{"compound": "Mg2SiO4", "space_group": "Fd-3m", "experiment": "Mg2SiO4 (forsterite, olivine, Pnma): band gap = 8.8 eV (approximate)", "method": "DFT-PBE", "calculated band-gap energy [eV]": 5.04}
{"compound": "rock-salt sodium chloride", "space_group": "#225", "experiment": "band gap = 9.0 eV (approximate value)", "method": "GW (G₀W₀@PBEsol)", "calculated band-gap energy [eV]": 8.02}
{"compound": "trigonal SnSi2", "space_group": "#156", "method": "MS2", "calculated band-gap energy [eV]": 0.63}
{"compound": "hexagonal NbZr2HfN4", "space_group": "#187", "method": "DFT-PBE", "calculated band-gap energy [eV]": 0.00}
{"compound": "tetragonal ordered Ga0.5Al0.5Sb", "space_group": "#115", "system": "biaxial ε_∥ = +0.75%, (001) plane", "method": "DFT-r2SCAN", "calculated band-gap energy [eV]": 0.71}
{"compound": "cubic RhNaTl2F6", "space_group": "#225", "method": "GW (G₀W₀@PBE)", "calculated band-gap energy [eV]": 4.48}
{"compound": "hexagonal osmium", "space_group": "#194", "system": "+1.6% biaxial (0001) strain at constant perpendicular cell length", "experiment": "unstrained Os (P63/mmc): band gap = 0 eV (a metal, no gap)", "method": "DFT-PBEsol", "calculated band-gap energy [eV]": 0.00}
{"compound": "trigonal GaBPSb", "space_group": "#156", "system": "+3% biaxial (0001) strain at constant perpendicular cell length", "method": "B3PW91", "calculated band-gap energy [eV]": 1.56}
{"compound": "cristobalite-type boron arsenate", "system": "under an applied pressure of 6 GPa", "method": "DFT-r2SCAN", "calculated band-gap energy [eV]": 5.48}
{"compound": "B6P", "space_group": "R-3m", "system": "-1.2% biaxial strain in the (0001) plane", "experiment": "unstrained B6P (R-3m): band gap = 3.3 eV (300 K, indirect)", "method": "HSE06@PBE", "calculated band-gap energy [eV]": 3.31}
{"compound": "tetragonal ordered In0.5Ga0.5N", "space_group": "#115", "experiment": "In0.5Ga0.5N (alloy, wurtzite, P63mc): band gap = 1.75 eV (film, 295 K, optical absorption)", "method": "DFT-r2SCAN", "calculated band-gap energy [eV]": 0.67}
{"compound": "zinc-blende ZnSe", "experiment": "band gap = 2.82 eV", "method": "GW (G₀W₀@PBEsol)", "calculated band-gap energy [eV]": 2.33}
{"compound": "trigonal AlB2N2P", "space_group": "#156", "system": "biaxial ε_∥ = -3%, (0001) plane", "method": "HSEsol", "remark": "doubtful: so small a gap may close between the k-points", "calculated band-gap energy [eV]": 0.03}
{"compound": "cubic NiYSb", "space_group": "#216", "method": "GW (G₀W₀@PBEsol)", "calculated band-gap energy [eV]": 0.83}
{"compound": "zinc-blende gallium phosphide", "system": "under an applied pressure of 0.5 GPa", "experiment": "GaP (zincblende, F-43m) at ambient pressure: band gap = 2.25 eV (indirect)", "method": "GW (G₀W₀@PBE)", "calculated band-gap energy [eV]": 2.18}
{"compound": "KBr", "space_group": "Fm-3m", "system": "on the lattice of RbBr", "experiment": "unstrained KBr (NaCl structure, Fm-3m): band gap = 7.5 eV (approximate value)", "method": "HSE06@PBE", "calculated band-gap energy [eV]": 5.25}